{"compound": "Cr2Ru2Ge", "space_group": "R-3m, rhombohedral", "method": "PBEsol", "formation energy [eV atom⁻¹]": -0.1}
{"compound": "Ho3Mg3PdIn2H3", "space_group": "P-62m, hexagonal", "method": "r2SCAN", "formation energy [eV atom⁻¹]": -0.5}
{"compound": "Zn2TaN3", "space_group": "R-3m, rhombohedral", "method": "HSE06", "mean atomic volume [Å³/atom]": 12}
{"compound": "BaZnSbF", "space_group": "P4/nmm, tetragonal", "method": "HSE06", "computed energy gap [eV]": 0.1}
{"compound": "potassium hexafluoromanganate(IV)", "space_group": "Fm-3m, cubic", "method": "r2SCAN", "maximum local magnetic moment [μB]": 2.43, "magnetization [T]": 0.00, "min(E_non-FM) − E_FM [meV per magnetic atom]": -1}
{"compound": "orthorhombic BaZn2As2", "method": "DD-RSH-CAM with spin-orbit coupling", "computed energy gap [eV]": 0.6, "experimental value": "BaZn2As2 (tetragonal ThCr2Si2-type (beta), I4/mmm): band gap 0.23 eV (ceramic, four-probe dc conductivity)"}
{"compound": "Cs2Al2U3O13", "space_group": "R-3m, rhombohedral", "method": "r²SCAN+U", "mean atomic volume [Å³/atom]": 17}
{"compound": "HgCd2O3", "space_group": "C2, monoclinic", "method": "r2SCAN", "formation energy [eV atom⁻¹]": -1.0}
{"compound": "Ta2ReRu", "space_group": "Fm-3m", "method": "r2SCAN", "volumetric mass density [g/cm^3]": 16.91, "cohesion energy [eV atom⁻¹]": 7.88, "density of states at the Fermi level [per eV per atom]": 0.64}
{"compound": "fergusonite yttrium niobate", "space_group": "C2/c, monoclinic", "method": "HSE06", "computed energy gap [eV]": 5.3, "experimental value": "band gap 4.1 eV"}
{"compound": "KPdAlBr6", "space_group": "P2_1/m, monoclinic", "method": "r²SCAN+rVV10", "computed energy gap [eV]": 1.0}
{"compound": "CrPSe3", "space_group": "P-1, triclinic", "method": "r²SCAN+rVV10", "formation energy [eV atom⁻¹]": -0.4}